Calculated properties

spinel Yb2CdS4 was studied in vdW-DF-cx, where its lattice constant a equals 11.049 Å. In the lab, it shows a = 11.055 Å (experimental value from ICSD).
NaSc(SeO3)2 in Pnma was studied in rev-vdW-DF2, where its lattice constant a equals 12.700 Å, its lattice constant b equals 5.536 Å and its lattice constant c equals 8.184 Å. In the lab, it shows a = 12.807, b = 5.465, c = 8.141 Å (298 K, diffraction, on the paper's own axes).
Within PBEsol, calomel (HgCl) is found to have a lattice constant a of 4.447 Å and a lattice constant c of 10.934 Å. As measured, it has a = 4.46, c = 10.91 Å (HgCl type).
BeAlSiO4(OH) in P21/c was studied in r2SCAN0, where its lattice constant a equals 4.606 Å, its lattice constant b equals 14.246 Å, its lattice constant c equals 4.750 Å and its cell angle β equals 100.23 degrees. Measurements on it find c = 4.633 Å (euclase, monoclinic, single crystal, 300 K, P21/a setting, single-crystal XRD, on the paper's own axes).
Within optB86b-vdW, B1 AgCl is found to have a lattice constant a of 5.520 Å. When AgCl (Fm-3m) is measured, a = 5.56 Å (NaCl type).
Within AM05, PbFCl-type SrClF is found to have a lattice constant a of 4.116 Å and a lattice constant c of 6.980 Å. As measured, it has a = 4.11 Å (E0_1 type).
Within HSE06, cubic Laves phase YAl2 is found to have a lattice constant a of 7.860 Å. In experiments on it, a = 7.857 Å.
CsNO3 in P31 was studied in SCAN, where its lattice constant a equals 10.818 Å and its lattice constant c equals 7.669 Å. In experiments on CsNO3 (P31), a = 10.95, c = 7.8 Å (diffraction).
Within r2SCAN+rVV10, B2 NiAl in Pm-3m is found to have a lattice constant a of 2.857 Å. As measured, it has a = 2.881 Å (B2).
marcasite FeTe2 was studied in r2SCAN, where its lattice constant a equals 5.629 Å, its lattice constant b equals 6.657 Å and its lattice constant c equals 4.042 Å. Experimentally, FeTe2 (Pnnm) has a = 5.26 Å (ε, oP6, on the paper's own axes).
Within optB88-vdW, thorianite (ThO2) is found to have a lattice constant a of 5.617 Å. In the lab, it shows a = 5.595 Å (thorianite, fluorite type).
BeBr2 in Ibam was studied in LDA, where its lattice constant a equals 5.363 Å, its lattice constant b equals 10.039 Å and its lattice constant c equals 5.429 Å. As measured, BeBr2 (Ibam) has a = 5.569, b = 10.405, c = 5.543 Å (diffraction, on the paper's own axes).
Within AM05, rhombohedral Sm is found to have a lattice constant a of 3.595 Å and a lattice constant c of 25.940 Å. Measurements on it find a = 3.62, c = 26.249 Å (rhombohedral, Sm type, hexagonal axes).
Ni3S2 in R32 was studied in BEEF-vdW, where its lattice constant a equals 5.771 Å and its lattice constant c equals 7.172 Å. As measured, Ni3S2 (R32) has a = 5.738, c = 7.126 Å (X-ray powder diffraction).
Within vdW-DF-cx, Cu in Fm-3m is found to have a lattice constant a of 3.580 Å. As measured, it has a = 3.61 Å (cubic).
Within r2SCAN, tetragonal WSi2 is found to have a lattice constant a of 3.213 Å and a lattice constant c of 7.807 Å. Experiment gives it a = 3.21, c = 7.88 Å (tetragonal).